Relaxed structures from a DFT study of Cu on Ti's site in TiO2 (I41/amd)

They can include metastable forms and reference structures, such as a clean host or a free molecule. Learned potentials proposed many of the starting structures, and made any amorphous part.

A periodic cell (CuO48Ti23, charge +1), relaxed in r2SCAN with forces of up to 0.22 eV/Å left:
72
Lattice="0 0 9.58 -7.5551 7.5551 0 -9.4438 -1.8888 4.79" pbc="T T T"
Ti -3.805 2.832 1.132
Ti -7.561 6.601 1.263
O -5.662 2.833 1.577
O -9.461 6.608 1.628
O -3.745 2.829 3.141
O -7.533 2.82 3.18
O -11.338 6.585 3.193
O -7.565 6.587 3.202
Ti -5.681 -0.961 3.588
Ti -9.437 2.844 3.621
Ti -5.665 2.859 3.577
Ti -9.476 6.609 3.609
O -5.647 0.949 3.98
O -1.884 0.922 4.007
O -13.218 4.718 3.991
O -5.656 4.725 3.992
O -9.437 0.943 4.1
O -9.418 4.687 4.051
O -9.434 -0.937 5.599
O -5.679 -0.948 5.567
O -13.219 2.838 5.57
O -9.474 2.827 5.598
O -5.649 2.848 5.557
O -9.436 6.607 5.608
Ti -5.648 0.946 5.918
Cu -9.448 0.95 5.99
Ti -1.877 0.96 5.993
Ti -13.22 4.72 5.988
Ti -5.662 4.727 5.99
Ti -9.437 4.747 6.054
O -11.323 0.914 6.377
O -3.788 0.946 6.372
O -7.565 0.986 6.376
O -15.107 4.719 6.408
O -11.338 4.739 6.407
O -7.543 4.732 6.419
O -9.442 0.947 7.877
O -5.695 0.937 7.939
O -1.904 0.946 7.972
O -13.22 4.713 7.985
O -9.432 4.723 7.997
O -5.657 4.733 7.984
Ti -7.533 0.942 8.35
Ti -11.348 0.938 8.353
Ti -3.78 0.92 8.364
Ti -15.096 4.731 8.386
Ti -11.343 4.707 8.389
Ti -7.526 4.722 8.406
O -7.562 -0.943 8.783
O -11.319 2.824 8.786
O -7.546 2.848 8.797
O -3.782 2.825 8.771
O -11.337 6.602 8.782
O -7.559 6.641 8.827
O -11.311 0.942 10.348
O -7.597 0.947 10.345
O -3.8 0.934 10.349
O -15.123 4.73 10.373
O -11.333 4.717 10.373
O -7.568 4.732 10.393
Ti -7.559 -0.943 10.776
Ti -11.329 2.83 10.776
Ti -7.57 2.821 10.772
Ti -11.338 6.607 10.773
O -9.448 -0.902 11.21
O -5.676 -0.931 11.18
O -13.217 2.835 11.181
O -9.442 2.809 11.207
O -7.557 -0.942 12.766
O -11.323 2.822 12.765
Ti -9.443 -0.964 13.203
Ti -13.203 2.843 13.163

A periodic cell (CuO48Ti23, charge +3), relaxed in r2SCAN with forces of up to 0.16 eV/Å left:
72
Lattice="0 0 9.58 -7.5551 7.5551 0 -9.4438 -1.8888 4.79" pbc="T T T"
Ti -3.797 2.847 1.2
Ti -7.548 6.323 1.29
O -5.658 2.794 1.605
O -9.388 6.753 1.598
O -7.562 2.758 3.202
O -3.79 2.799 3.191
O -7.546 6.545 3.231
O -11.311 6.618 3.182
Ti -5.634 -0.962 3.595
Ti -5.687 2.812 3.608
Ti -9.45 3.009 3.563
Ti -9.438 6.681 3.599
O -5.693 0.92 4.02
O -1.867 0.962 4.001
O -13.165 4.715 4.005
O -5.666 4.681 3.998
O -9.446 4.772 3.965
O -9.153 0.29 4.723
O -9.431 2.835 5.456
O -5.711 -0.945 5.588
O -13.261 2.831 5.603
O -5.704 2.813 5.592
O -9.511 6.601 5.574
Ti -5.691 0.929 5.984
Ti -1.976 0.94 5.967
Ti -13.227 4.728 5.994
Ti -9.474 4.727 6.008
Ti -5.66 4.68 6.003
O -3.824 0.952 6.375
Cu -9.451 1.175 6.41
O -11.341 4.716 6.402
O -7.564 4.737 6.432
O -15.15 4.797 6.384
O -11.25 0.958 6.49
O -7.626 1.002 6.545
O -1.895 0.886 7.943
O -5.653 0.91 8.003
O -13.226 4.69 7.969
O -9.445 4.681 7.978
O -5.68 4.728 8.005
O -9.454 0.968 8.192
Ti -7.468 0.884 8.45
Ti -3.774 0.952 8.404
Ti -7.554 4.633 8.373
Ti -15.096 4.674 8.388
Ti -11.349 4.74 8.395
Ti -11.431 0.983 8.462
O -7.529 -0.987 8.791
O -11.357 2.843 8.813
O -7.526 2.804 8.83
O -3.747 2.832 8.8
O -11.318 6.609 8.793
O -7.576 6.615 8.947
O -11.351 0.939 10.425
O -7.582 0.869 10.429
O -3.748 0.96 10.366
O -7.583 4.612 10.448
O -15.057 4.669 10.364
O -11.291 4.733 10.393
Ti -7.458 -1.042 10.76
Ti -7.561 2.682 10.828
Ti -11.343 2.85 10.801
Ti -11.28 6.622 10.77
O -9.447 -1.116 11.067
O -5.626 -0.934 11.176
O -13.228 2.814 11.21
O -9.452 2.811 11.173
O -7.546 -1.044 12.729
O -11.329 2.83 12.787
Ti -9.442 -1.19 12.891
O -9.59 0.887 13.178
Ti -13.234 2.83 13.188

A periodic cell (CuO48Ti23, charge -2, atomic moments summing to 1 μB), relaxed in r2SCAN with forces of up to 0.14 eV/Å left:
72
Lattice="0 0 9.58 -7.5551 7.5551 0 -9.4438 -1.8888 4.79" pbc="T T T"
Ti -3.763 2.828 1.207
Ti -7.559 6.629 1.186
O -5.693 2.829 1.62
O -9.455 6.593 1.601
O -7.57 2.844 3.192
O -3.809 2.844 3.215
O -11.338 6.624 3.184
O -7.553 6.628 3.19
Ti -5.671 -0.939 3.594
Ti -9.441 2.813 3.645
Ti -5.67 2.834 3.59
Ti -9.442 6.614 3.596
O -9.442 0.942 4.001
O -5.677 0.942 3.997
O -1.909 0.959 3.992
O -13.22 4.719 3.997
O -5.681 4.728 4.001
O -9.456 4.753 3.968
O -9.442 -1.03 5.556
O -5.652 -0.951 5.576
O -13.24 2.84 5.575
O -5.652 2.845 5.584
O -9.446 2.92 5.557
O -9.44 6.637 5.564
Cu -9.446 0.946 5.99
Ti -5.684 0.949 5.998
Ti -1.884 0.954 5.989
Ti -13.221 4.721 5.987
Ti -9.439 4.707 5.976
Ti -5.663 4.728 5.987
O -11.418 0.945 6.419
O -7.471 0.945 6.419
O -3.755 0.953 6.411
O -15.104 4.704 6.401
O -11.34 4.745 6.4
O -7.547 4.749 6.391
O -9.442 0.942 7.977
O -5.632 0.929 8.006
O -1.871 0.93 7.983
O -13.219 4.718 7.979
O -9.441 4.7 7.979
O -5.658 4.697 7.973
Ti -11.314 0.94 8.33
Ti -7.569 0.945 8.33
Ti -3.772 0.939 8.381
Ti -15.115 4.729 8.383
Ti -11.324 4.712 8.382
Ti -7.553 4.716 8.385
O -7.54 -0.949 8.788
O -11.34 2.834 8.787
O -7.536 2.816 8.781
O -3.762 2.83 8.788
O -11.309 6.601 8.791
O -7.538 6.577 8.759
O -7.561 0.94 10.376
O -3.8 0.934 10.375
O -11.331 0.952 10.376
O -15.104 4.727 10.369
O -11.345 4.72 10.368
O -7.565 4.699 10.355
Ti -7.574 -0.924 10.778
Ti -11.316 2.815 10.778
Ti -7.564 2.828 10.776
Ti -11.337 6.605 10.778
O -9.44 -0.936 11.178
O -5.671 -0.95 11.187
O -13.221 2.845 11.186
O -9.452 2.828 11.179
O -7.55 -0.956 12.767
O -11.335 2.836 12.767
Ti -9.444 -0.931 13.223
Ti -13.214 2.824 13.172

A periodic cell (CuO48Ti23, charge +2, atomic moments summing to 1 μB), relaxed in r2SCAN with forces of up to 0.60 eV/Å left:
72
Lattice="0 0 9.58 -7.5551 7.5551 0 -9.4438 -1.8888 4.79" pbc="T T T"
Ti -3.818 2.85 1.167
Ti -7.532 6.447 1.27
O -5.691 2.858 1.603
O -9.398 6.795 1.599
O -7.578 2.771 3.183
O -3.784 2.824 3.177
O -11.305 6.591 3.16
O -7.543 6.551 3.229
Ti -5.641 -0.963 3.57
Ti -5.691 2.822 3.576
Ti -9.475 2.857 3.611
Ti -9.432 6.636 3.61
O -9.58 0.92 4.017
O -5.61 0.933 3.955
O -1.831 0.968 4
O -13.212 4.728 3.993
O -9.438 4.723 4.007
O -5.655 4.695 4.025
O -5.655 -0.956 5.568
O -13.226 2.834 5.567
O -5.839 2.787 5.586
O -9.393 2.875 5.577
O -9.461 6.634 5.58
O -8.806 -0.682 5.849
Ti -5.5 0.922 5.913
Ti -1.842 0.976 5.959
Cu -9.59 1.085 5.992
Ti -13.207 4.708 5.988
Ti -5.687 4.668 6.001
Ti -9.459 4.757 6.015
O -7.844 0.29 6.112
O -3.761 0.984 6.341
O -11.377 0.912 6.4
O -15.099 4.705 6.405
O -11.332 4.724 6.406
O -7.565 4.786 6.44
O -5.838 0.956 7.785
O -1.933 0.933 7.966
O -9.423 1.079 7.96
O -13.227 4.716 7.978
O -9.447 4.787 8
O -5.69 4.788 7.999
Ti -3.785 0.95 8.379
Ti -11.361 0.979 8.366
Ti -15.091 4.694 8.404
Ti -11.344 4.733 8.397
Ti -7.56 4.733 8.387
Ti -7.631 0.924 8.474
O -7.578 -0.966 8.803
O -3.847 2.835 8.763
O -11.367 2.856 8.797
O -7.544 2.876 8.8
O -11.4 6.635 8.767
O -7.571 6.772 8.973
O -3.839 0.957 10.325
O -7.573 0.929 10.354
O -11.317 0.957 10.365
O -15.103 4.698 10.391
O -11.282 4.749 10.381
O -7.603 4.706 10.427
Ti -7.478 -1.023 10.777
Ti -11.344 2.847 10.779
Ti -7.587 2.788 10.803
Ti -11.278 6.633 10.766
O -9.429 -0.925 11.204
O -5.643 -0.943 11.163
O -13.247 2.784 11.176
O -9.456 2.816 11.19
O -7.535 -0.929 12.753
O -11.354 2.86 12.759
Ti -9.424 -0.87 13.086
Ti -13.232 2.846 13.16

A periodic cell (CuO48Ti23, charge +3), relaxed in HSE06 with forces of up to 0.23 eV/Å left:
72
Lattice="0 0 9.58 -7.5551 7.5551 0 -9.4438 -1.8888 4.79" pbc="T T T"
Ti -3.913 2.848 1.146
Ti -7.527 6.396 1.261
O -5.711 2.835 1.59
O -9.408 6.713 1.622
O -3.792 2.854 3.144
O -7.576 2.759 3.154
O -7.544 6.55 3.2
O -11.312 6.604 3.153
Ti -5.623 -0.971 3.584
Ti -5.714 2.812 3.612
Ti -9.483 2.92 3.569
Ti -9.428 6.664 3.572
O -5.605 0.93 3.981
O -1.816 0.965 4.031
O -13.269 4.712 4.005
O -9.468 4.732 4.039
O -5.662 4.699 4.032
O -9.71 1.01 4.182
O -5.564 -0.982 5.551
O -13.138 2.801 5.561
O -5.771 2.792 5.563
O -9.102 2.883 5.578
O -9.445 6.656 5.592
O -8.62 -0.686 5.765
Ti -5.466 0.905 5.921
Ti -1.811 0.998 5.987
Cu -9.76 1.26 5.996
Ti -13.205 4.697 5.987
Ti -5.69 4.688 5.99
Ti -9.466 4.867 6.038
O -7.787 0.193 6.228
O -11.38 0.613 6.405
O -3.745 0.977 6.391
O -15.078 4.608 6.42
O -11.301 4.632 6.41
O -7.56 4.749 6.425
O -5.92 0.948 7.75
O -9.511 1.212 7.805
O -1.913 0.987 7.988
O -13.214 4.768 7.964
O -9.436 4.832 7.994
O -5.7 4.774 7.988
Ti -7.661 0.867 8.386
Ti -11.419 0.982 8.403
Ti -3.697 0.954 8.394
Ti -7.564 4.618 8.364
Ti -15.089 4.678 8.387
Ti -11.345 4.744 8.399
O -7.658 -0.975 8.804
O -7.587 2.843 8.769
O -3.886 2.826 8.771
O -11.394 2.854 8.806
O -11.377 6.638 8.778
O -7.563 6.894 9.036
O -7.601 0.926 10.284
O -3.823 0.947 10.334
O -11.325 0.962 10.347
O -15.105 4.711 10.38
O -11.299 4.744 10.363
O -7.602 4.679 10.364
Ti -7.492 -1.014 10.777
Ti -7.605 2.746 10.784
Ti -11.377 2.875 10.777
Ti -11.305 6.634 10.768
O -5.658 -0.96 11.171
O -13.248 2.795 11.191
O -9.463 2.819 11.21
O -9.431 -0.902 11.273
O -7.527 -0.839 12.742
O -11.356 2.893 12.749
Ti -9.369 -0.824 13.167
Ti -13.246 2.845 13.154

A periodic cell (CuO48Ti23, charge -3), relaxed in HSE06 with forces of up to 0.15 eV/Å left:
72
Lattice="0 0 9.58 -7.5551 7.5551 0 -9.4438 -1.8888 4.79" pbc="T T T"
Ti -7.557 6.654 1.147
Ti -3.737 2.832 1.246
O -5.685 2.837 1.637
O -9.447 6.612 1.602
O -3.837 2.834 3.233
O -7.573 2.869 3.168
O -11.338 6.631 3.173
O -7.548 6.659 3.171
Ti -5.667 -0.936 3.59
Ti -9.438 2.767 3.596
Ti -5.663 2.822 3.591
Ti -9.43 6.607 3.594
O -9.443 0.943 3.654
O -5.712 0.936 4.016
O -1.925 0.962 4.015
O -13.218 4.721 4.013
O -5.684 4.727 4.012
O -9.448 4.78 3.953
O -9.438 -1.04 5.478
O -9.444 2.93 5.478
O -9.451 6.63 5.547
O -5.661 -0.953 5.571
O -13.232 2.84 5.571
O -5.673 2.837 5.583
Ti -9.442 4.68 5.936
Cu -9.448 0.948 5.997
Ti -5.707 0.947 6.036
Ti -1.899 0.937 5.988
Ti -13.221 4.722 5.987
Ti -5.667 4.724 5.987
O -3.759 0.941 6.426
O -15.102 4.718 6.404
O -11.339 4.73 6.403
O -7.551 4.732 6.393
O -11.431 0.948 6.498
O -7.458 0.933 6.498
O -5.607 0.945 8.023
O -1.871 0.907 7.958
O -13.221 4.719 7.961
O -9.451 4.667 7.96
O -5.661 4.692 7.962
O -9.443 0.944 8.327
Ti -11.27 0.938 8.378
Ti -7.614 0.947 8.378
Ti -3.78 0.95 8.382
Ti -15.119 4.724 8.385
Ti -11.322 4.716 8.384
Ti -7.566 4.722 8.38
O -7.551 6.552 8.744
O -7.512 -0.958 8.809
O -11.368 2.847 8.808
O -7.518 2.816 8.805
O -3.724 2.84 8.807
O -11.307 6.605 8.802
O -7.55 4.703 10.338
O -7.518 0.933 10.419
O -3.783 0.938 10.372
O -11.373 0.955 10.418
O -15.1 4.712 10.353
O -11.349 4.732 10.354
Ti -7.574 -0.922 10.779
Ti -11.315 2.815 10.779
Ti -7.548 2.845 10.777
Ti -11.332 6.61 10.78
O -9.433 -0.979 11.136
O -9.455 2.869 11.136
O -5.655 -0.954 11.201
O -13.232 2.847 11.2
O -7.542 -0.984 12.746
O -11.346 2.866 12.746
Ti -9.447 -0.887 13.176
Ti -13.219 2.82 13.17

A periodic cell (CuO48Ti23, charge +1), relaxed in HSE06 with forces of up to 0.19 eV/Å left:
72
Lattice="0 0 9.58 -7.5551 7.5551 0 -9.4438 -1.8888 4.79" pbc="T T T"
Ti -3.724 2.84 1.25
Ti -7.537 6.294 1.285
O -5.67 2.785 1.648
O -9.384 6.73 1.591
O -7.583 2.764 3.194
O -3.814 2.81 3.226
O -11.32 6.634 3.157
O -7.54 6.605 3.203
Ti -5.64 -0.953 3.604
Ti -5.66 2.795 3.604
Ti -9.453 3.091 3.56
Ti -9.443 6.739 3.58
O -9.423 4.831 3.901
O -5.717 0.911 4.036
O -1.947 0.98 4.017
O -13.192 4.718 4.024
O -5.696 4.684 4.015
O -9.374 0.164 4.696
O -9.447 2.954 5.41
O -9.511 6.612 5.537
O -5.693 -0.952 5.582
O -13.269 2.831 5.59
O -5.687 2.812 5.595
Ti -5.746 0.925 6.029
Ti -2.015 0.954 5.978
Ti -13.217 4.717 5.99
Ti -5.636 4.667 5.999
Ti -9.464 4.75 5.996
O -3.815 0.95 6.407
Cu -9.453 1.293 6.406
O -11.337 4.73 6.414
O -7.553 4.742 6.449
O -15.14 4.76 6.395
O -11.356 1.029 6.521
O -7.553 0.977 6.527
O -1.878 0.859 7.922
O -5.634 0.923 8.018
O -13.221 4.682 7.956
O -9.443 4.694 7.962
O -5.672 4.7 7.996
O -9.448 0.901 8.283
Ti -7.581 0.873 8.417
Ti -11.346 0.994 8.437
Ti -3.812 0.962 8.411
Ti -7.544 4.591 8.361
Ti -15.09 4.675 8.39
Ti -11.335 4.734 8.401
O -7.482 -0.994 8.798
O -11.369 2.848 8.839
O -7.525 2.801 8.833
O -3.709 2.834 8.818
O -11.321 6.603 8.807
O -7.548 6.581 8.948
O -15.038 4.665 10.35
O -11.363 0.943 10.439
O -7.541 0.867 10.429
O -3.757 0.954 10.366
O -11.291 4.737 10.38
O -7.563 4.605 10.456
Ti -7.438 -1.04 10.748
Ti -11.316 2.832 10.806
Ti -11.286 6.617 10.765
Ti -7.536 2.658 10.85
O -9.436 -1.141 11.043
O -5.623 -0.962 11.183
O -13.228 2.816 11.225
O -9.451 2.817 11.167
O -7.542 -1.043 12.7
Ti -9.449 -1.248 12.84
O -11.329 2.863 12.771
O -9.505 0.825 13.171
Ti -13.216 2.821 13.195

A periodic cell (CuO48Ti23, charge +3, net moment 2 μB), relaxed in HSE06 with forces of up to 0.28 eV/Å left:
72
Lattice="0 0 9.58 -7.5551 7.5551 0 -9.4438 -1.8888 4.79" pbc="T T T"
Ti -3.83 2.904 1.192
Ti -7.543 6.257 1.28
O -5.658 2.801 1.583
O -9.402 6.697 1.576
O -3.799 2.799 3.141
O -11.336 6.67 3.143
O -7.586 2.719 3.157
O -7.548 6.579 3.174
Ti -9.455 3.156 3.492
Ti -9.456 6.775 3.54
Ti -5.643 -0.915 3.583
Ti -5.686 2.816 3.572
O -9.441 4.856 3.873
O -5.692 0.945 4.021
O -1.937 1.011 3.977
O -5.685 4.689 3.967
O -13.202 4.762 3.981
O -9.46 -0.102 4.945
O -9.436 2.918 5.322
O -5.64 2.838 5.545
O -13.287 2.869 5.545
O -9.527 6.632 5.519
O -5.768 -0.906 5.564
O -9.387 -0.805 5.91
Ti -2.009 1.033 5.921
Ti -5.697 0.984 5.991
Ti -5.632 4.699 5.965
Ti -13.229 4.759 5.953
Ti -9.488 4.834 5.966
O -3.806 0.968 6.377
O -15.145 4.724 6.367
O -7.554 4.731 6.397
O -11.345 4.751 6.36
O -7.612 1.213 6.528
O -11.237 1.305 6.543
Cu -9.431 1.682 6.586
O -1.804 1.029 7.89
O -13.216 4.717 7.922
O -9.456 4.657 7.889
O -5.67 4.702 7.947
O -5.622 0.906 7.977
O -9.441 0.86 8.149
Ti -7.528 4.57 8.298
Ti -15.087 4.668 8.349
Ti -7.481 0.879 8.382
Ti -11.405 1.034 8.384
Ti -3.755 0.995 8.403
Ti -11.349 4.761 8.366
O -7.477 -0.989 8.756
O -7.534 2.785 8.812
O -11.366 2.879 8.827
O -3.749 2.864 8.788
O -11.27 6.641 8.776
O -7.578 6.51 8.866
O -3.685 0.999 10.334
O -15.029 4.674 10.32
O -7.599 0.864 10.372
O -11.33 0.972 10.398
O -7.569 4.58 10.423
O -11.308 4.772 10.351
Ti -7.428 -1.024 10.688
Ti -11.284 6.637 10.743
Ti -7.587 2.658 10.803
Ti -11.347 2.872 10.769
O -9.45 -1.226 10.958
O -9.453 2.829 11.14
O -5.644 -0.915 11.171
O -13.214 2.85 11.196
Ti -9.432 -1.387 12.717
O -7.627 -0.928 12.688
O -11.31 2.825 12.753
Ti -13.205 2.856 13.162

A periodic cell (CuO48Ti23, charge +2, net moment 3 μB), relaxed in HSE06 with forces of up to 0.21 eV/Å left:
72
Lattice="0 0 9.58 -7.5551 7.5551 0 -9.4438 -1.8888 4.79" pbc="T T T"
Ti -3.758 2.843 1.225
Ti -7.537 6.286 1.284
O -9.385 6.709 1.595
O -5.684 2.78 1.651
O -7.597 2.773 3.202
O -3.855 2.796 3.246
O -11.311 6.65 3.167
O -7.542 6.572 3.205
Ti -5.624 -0.96 3.606
Ti -5.735 2.807 3.618
Ti -9.48 3.081 3.578
Ti -9.434 6.734 3.583
O -9.461 0.823 3.654
O -9.441 4.82 3.928
O -5.722 0.914 4.042
O -1.866 0.992 4.007
O -13.192 4.719 4.022
O -5.693 4.688 4.017
O -9.438 0.19 4.778
O -9.45 2.918 5.438
O -9.506 6.614 5.542
O -5.681 -0.955 5.58
O -13.284 2.831 5.589
O -5.694 2.814 5.597
Ti -5.713 0.923 5.998
Ti -1.99 0.96 5.98
Ti -13.221 4.716 5.992
Ti -5.638 4.672 6
Ti -9.471 4.755 6.002
O -3.795 0.948 6.408
O -11.34 4.721 6.415
O -7.555 4.742 6.444
O -15.14 4.762 6.398
O -7.525 0.969 6.546
Cu -9.459 1.303 6.452
O -11.389 1.041 6.552
O -1.862 0.887 7.925
O -5.596 0.913 8.03
O -13.225 4.695 7.963
O -9.445 4.688 7.958
O -5.679 4.686 7.996
O -9.453 0.953 8.219
Ti -7.389 0.877 8.42
Ti -11.518 1.001 8.449
Ti -3.727 0.955 8.421
Ti -7.548 4.595 8.353
Ti -15.094 4.672 8.388
Ti -11.344 4.737 8.399
O -7.528 -0.977 8.791
O -11.349 2.841 8.834
O -7.557 2.783 8.822
O -3.714 2.831 8.827
O -11.301 6.604 8.808
O -7.549 6.581 8.942
O -15.037 4.672 10.346
O -11.378 0.943 10.435
O -7.534 0.869 10.419
O -3.74 0.949 10.368
O -7.562 4.595 10.439
O -11.302 4.73 10.377
Ti -7.435 -1.038 10.749
Ti -7.556 2.658 10.848
Ti -11.325 2.836 10.813
Ti -11.279 6.61 10.77
O -9.424 -1.143 11.07
O -5.621 -0.959 11.187
O -13.23 2.819 11.226
O -9.458 2.811 11.19
O -7.536 -1.032 12.716
O -11.34 2.851 12.779
Ti -9.408 -1.242 12.864
Ti -13.226 2.829 13.196

A periodic cell (CuO48Ti23, charge +3), relaxed in DD-RSH-CAM with forces of up to 0.24 eV/Å left:
72
Lattice="0 0 9.58 -7.5551 7.5551 0 -9.4438 -1.8888 4.79" pbc="T T T"
Ti -3.865 2.804 1.162
Ti -7.564 6.358 1.267
O -5.69 2.824 1.627
O -9.431 6.659 1.622
O -11.334 6.622 3.145
O -7.569 2.772 3.152
O -3.798 2.858 3.181
O -7.554 6.57 3.18
Ti -5.653 -0.958 3.59
Ti -5.681 2.842 3.609
Ti -9.459 2.908 3.587
Ti -9.454 6.626 3.575
O -5.628 0.944 4.004
O -1.828 0.959 4.033
O -13.241 4.72 4.025
O -9.468 4.742 4.002
O -5.68 4.723 4.041
O -9.703 0.957 4.2
O -9.113 2.929 5.513
O -5.626 -0.953 5.555
O -13.158 2.799 5.563
O -5.712 2.82 5.563
O -9.435 6.634 5.556
O -8.602 -0.719 5.871
Ti -5.415 0.952 5.917
Ti -1.826 0.972 5.938
Cu -9.982 1.482 5.987
Ti -13.196 4.696 5.988
Ti -5.648 4.711 5.997
Ti -9.415 4.809 6.023
O -7.793 0.096 6.117
O -3.721 0.963 6.414
O -15.101 4.68 6.417
O -11.298 4.657 6.411
O -11.427 0.613 6.46
O -7.523 4.806 6.452
O -5.99 0.963 7.681
O -9.461 1.21 7.775
O -13.22 4.743 7.947
O -1.909 0.949 7.973
O -9.418 4.785 7.964
O -5.673 4.757 7.99
Ti -7.537 4.621 8.347
Ti -3.676 0.926 8.418
Ti -11.407 0.959 8.385
Ti -15.099 4.707 8.384
Ti -11.339 4.718 8.376
Ti -7.684 0.944 8.46
O -7.654 -0.944 8.812
O -11.365 2.84 8.805
O -3.84 2.806 8.8
O -7.561 2.853 8.791
O -11.369 6.616 8.776
O -7.574 6.929 9.081
O -7.594 0.944 10.315
O -3.861 0.913 10.313
O -11.322 0.952 10.344
O -11.313 4.729 10.343
O -15.086 4.726 10.362
O -7.576 4.664 10.354
Ti -7.488 -1.014 10.777
Ti -11.348 2.847 10.777
Ti -7.584 2.768 10.826
Ti -11.324 6.592 10.767
O -5.671 -0.967 11.191
O -9.444 -0.908 11.24
O -13.229 2.813 11.213
O -9.452 2.822 11.21
O -7.556 -0.85 12.742
O -11.34 2.862 12.75
Ti -9.444 -0.818 13.095
Ti -13.218 2.84 13.179

A periodic cell (CuO48Ti23, charge +3, net moment 2 μB), relaxed in DD-RSH-CAM with forces of up to 0.22 eV/Å left:
72
Lattice="0 0 9.58 -7.5551 7.5551 0 -9.4438 -1.8888 4.79" pbc="T T T"
Ti -3.995 2.838 1.151
Ti -7.539 6.355 1.242
O -5.746 2.818 1.625
O -9.41 6.667 1.616
O -11.324 6.636 3.14
O -7.592 2.816 3.162
O -3.822 2.899 3.163
O -7.537 6.613 3.171
Ti -5.624 -0.957 3.591
Ti -5.681 2.839 3.634
Ti -9.461 2.908 3.612
Ti -9.428 6.621 3.56
O -5.654 0.941 4.012
O -1.881 0.981 4.023
O -13.229 4.706 4.025
O -9.477 4.786 3.956
O -9.52 0.909 4.076
O -5.699 4.719 4.051
O -5.594 -0.967 5.544
O -9.264 3.014 5.498
O -9.422 6.654 5.545
O -13.127 2.786 5.571
O -5.693 2.817 5.565
Ti -5.419 0.937 5.944
Ti -1.827 0.928 5.925
O -8.606 -0.761 5.954
Cu -9.804 1.33 5.974
Ti -13.184 4.699 5.992
Ti -5.667 4.714 6.013
Ti -9.432 4.793 6
O -7.787 0.069 6.079
O -11.508 0.626 6.352
O -3.72 0.955 6.444
O -15.077 4.615 6.427
O -11.307 4.706 6.424
O -7.536 4.779 6.444
O -6.071 0.959 7.641
O -9.498 1.059 7.897
O -1.879 0.975 7.965
O -13.208 4.748 7.957
O -9.425 4.811 7.964
O -5.689 4.751 7.993
Ti -7.56 4.591 8.343
Ti -3.613 0.954 8.424
Ti -15.091 4.685 8.381
Ti -11.335 4.753 8.379
Ti -7.732 0.916 8.524
Ti -11.398 0.988 8.502
O -7.612 -0.967 8.823
O -7.616 2.838 8.791
O -3.916 2.805 8.781
O -11.353 2.871 8.815
O -11.37 6.652 8.794
O -7.551 6.964 9.104
O -7.586 4.658 10.335
O -7.606 0.941 10.357
O -11.355 0.972 10.354
O -3.762 0.956 10.351
O -15.071 4.709 10.375
O -11.31 4.753 10.357
Ti -7.448 -1.037 10.767
Ti -7.65 2.776 10.836
Ti -11.363 2.896 10.796
Ti -11.302 6.613 10.775
O -9.435 -0.91 11.174
O -5.638 -0.937 11.169
O -13.233 2.834 11.223
O -9.476 2.844 11.198
O -7.514 -0.915 12.71
O -11.344 2.831 12.759
Ti -9.391 -0.8 13.016
Ti -13.226 2.843 13.173

A periodic cell (CuO48Ti23, charge +1), relaxed in DD-RSH-CAM with forces of up to 0.19 eV/Å left:
72
Lattice="0 0 9.58 -7.5551 7.5551 0 -9.4438 -1.8888 4.79" pbc="T T T"
Ti -3.768 2.82 1.223
Ti -7.55 6.31 1.274
O -5.643 2.789 1.635
O -9.396 6.689 1.612
O -7.549 2.836 3.176
O -3.79 2.833 3.18
O -11.327 6.62 3.155
O -7.546 6.592 3.194
Ti -5.656 -0.963 3.589
Ti -5.676 2.821 3.605
Ti -9.461 2.964 3.621
Ti -9.451 6.674 3.604
O -5.699 0.922 4.034
O -1.907 0.969 4.017
O -13.208 4.718 4.039
O -5.657 4.699 4.032
O -9.43 4.779 3.96
O -9.351 0.143 4.795
O -9.447 2.906 5.456
O -9.49 6.612 5.533
O -5.698 -0.952 5.565
O -13.217 2.817 5.583
O -5.717 2.809 5.576
Ti -5.695 0.917 5.991
Ti -1.968 0.934 5.952
Ti -13.215 4.71 5.997
Ti -9.459 4.691 5.975
Ti -5.642 4.684 6.001
Cu -9.444 0.927 6.414
O -3.827 0.947 6.386
O -15.137 4.737 6.412
O -11.335 4.729 6.424
O -11.261 0.906 6.543
O -7.553 4.738 6.454
O -7.626 0.893 6.553
O -1.916 0.845 7.893
O -13.227 4.713 7.947
O -5.652 0.941 7.97
O -9.438 4.702 7.966
O -5.677 4.729 7.982
O -9.443 1.052 8.177
Ti -7.499 0.92 8.428
Ti -3.774 0.948 8.391
Ti -11.385 0.996 8.444
Ti -7.551 4.642 8.361
Ti -15.093 4.699 8.389
Ti -11.33 4.732 8.392
O -7.522 -0.968 8.808
O -7.499 2.829 8.842
O -3.734 2.83 8.821
O -11.39 2.861 8.847
O -11.344 6.608 8.814
O -7.556 6.666 8.983
O -3.75 0.949 10.341
O -15.073 4.682 10.344
O -11.361 0.948 10.402
O -7.538 0.897 10.401
O -7.57 4.62 10.42
O -11.293 4.736 10.369
Ti -7.474 -1.019 10.755
Ti -7.566 2.696 10.841
Ti -11.316 2.84 10.808
Ti -11.293 6.605 10.773
O -9.446 -1.036 11.089
O -5.63 -0.95 11.187
O -13.232 2.812 11.23
O -9.444 2.799 11.189
O -7.537 -1.049 12.68
O -11.342 2.901 12.753
Ti -9.453 -1.093 12.919
O -9.52 0.888 13.194
Ti -13.214 2.829 13.189
